Calculations on HfTiNb8 (Cmmm) ((010) plane strained biaxially by +1.5%) with HSE03 (remark: doubtful) yield a strain energy of 2.317 meV/atom.

Calculations on InMoO4F (C2/m) (pressure: 1.5 GPa) with HSE06 hybrid DFT yield a calculated bandgap energy of 5.49 eV.

With PBEsol+U, we obtain for ZnAl2Se4 (P-42m) (+0.75% uniaxial strain along [110]) a calculated smallest valence-to-conduction band gap at the same k-point of 2.064 eV. Experiment gives unstrained ZnAl2Se4 (I-4) a band gap of 3.52 eV (13 K, optical energy gap).

Calculations on TaFeIr2 (I-4m2) with PBEsol+DMFT (remark: not the ground state) yield a largest persistent d-electron local moment in the paramagnet of 1.509 μ_B, a maximum short-time (τ = 0) d-shell moment of 2.252 μ_B and a mass enhancement m*/m of 2.306.

Calculations on Ir2PdPtO8 (Immm) with r2SCAN meta-GGA yield a density ρ of 10.47 g/cm3, a mean NN distance of 1.960 angstrom, a unit-cell edge length a of 6.350 angstrom, a b lattice parameter of 6.367 angstrom, a cell length c of 6.387 angstrom and an average distance d_avg from Pd to the 6 nearest atoms of 2.023 angstrom.

Calculations on K2CaI4 (C2/m) with r2SCAN meta-GGA (remark: doubtful) yield a reciprocal of the direction-averaged inverse hole effective mass of 1.079 m_0.

With r2SCAN meta-GGA, we obtain for Cs2AgAs (Cmcm) ((001) plane strained biaxially by +3%) a strain energy of 6.107 meV/atom and an avg. in-plane stress (+ = tension) of 0.831 GPa.

With r2SCAN+D3(BJ)-ATM, we obtain for AgAlS2 (P-4m2) a lowest ω_opt(Γ) (< 0 if imaginary) of 63.80 cm^-1, an average high-frequency dielectric constant of 5.285, a n∞ (orientational average) of 2.299 and a birefringence (ne − no) of 0.137. When AgAlS2 (chalcopyrite, I-42d) is measured, the refractive index is 2.3.

With PET-OMat-S (machine-learned potential), we obtain for Zr2CSb (R-3m) a bulk modulus of 123 GPa.

With PET-OMat-S+D3(BJ) (machine-learned potential), we obtain for CaSn2Se3 (Immm) (shear strain of +2.25% between the [001] and [010] directions) (remark: without LO-TO splitting) a highest-frequency Γ mode without LO–TO splitting of 192 cm^-1.

With DFT (PBEsol), we obtain for SiSn (Pnnm) a formation enthalpy of 0.12 eV atom⁻¹.

Calculations on NiZrO3 (R-3) (+1.5% biaxial strain in the (10-10) plane) with M06-SX yield a calculated bandgap energy of 5.56 eV.

With rev-vdW-DF2, we obtain for Hf2RuN3 (Immm) (remark: doubtful: it includes the strain energy of another functional's geometry) a formation enthalpy of -1.23 eV atom⁻¹.

Calculations on Ba2Zn4Bi3P (C222) with HSE06 hybrid DFT yield a mean density of states in a window of roughly ±0.4 eV centred on EF of 0.261 states/eV per atom and a formation energy referenced to the I4/mmm phases of BaZn2Bi2 and BaZn2P2 of 31.12 meV/atom.

Calculations on Mn4Ru2Al3Ga3 (I4/mmm) with DFT (PBEsol) (remark: doubtful: the cell and its end members may not have kept one structure) yield a formation energy referenced to the P4/mmm phases of Mn2RuAl3 and Mn2RuGa3 of 3.144 meV/atom.

With r2SCAN meta-GGA, we obtain for CdZn3W4Se16 (P2) (remark: doubtful: it includes the strain energy of another functional's geometry) a formation enthalpy of -0.27 eV atom⁻¹.

With HSE06 hybrid DFT, we obtain for KBaAs (F-43m) a lowest ω_opt(Γ) (< 0 if imaginary) of 103.9 cm^-1.

With SevenNet-0 (machine-learned potential), we obtain for Cu2InGaSe4 (I-4) (+2% uniaxial strain along [110]) (remark: without LO-TO splitting) a highest-frequency Γ mode without LO–TO splitting of 207 cm^-1.

Calculations on fergusonite LaNbO4 with DFT (PBEsol) (remark: without LO-TO splitting) yield a highest-frequency Γ mode without LO–TO splitting of 784 cm^-1. Measurements on it find a highest zone-centre phonon of 803 cm⁻¹ (at room temperature, by Raman spectroscopy, on a polycrystal).

With r2SCAN+D3(BJ), we obtain for Al3As3Si3SeS2 (P31m) a volume of 23.0 Å³/atom.

With DFT (PBEsol), we obtain for RbKNaSb (F-43m) a volume of 33.7 Å³/atom.

With PET-OMat-S (machine-learned potential), we obtain for ZrHfPt (P4/nmm) a bulk modulus of 144 GPa.

With r2SCAN+rVV10, we obtain for Mn4Pd4Ge (I4/mmm) (remark: not the ground state) a calculated bandgap energy of 0.00 eV.

With optB88-vdW, we obtain for α-Ga2O3 a volume of 10.2 Å³/atom. Measurements on Ga2O3 (C2/m) find a volume of 10.44 Å³/atom (273 K, diffraction).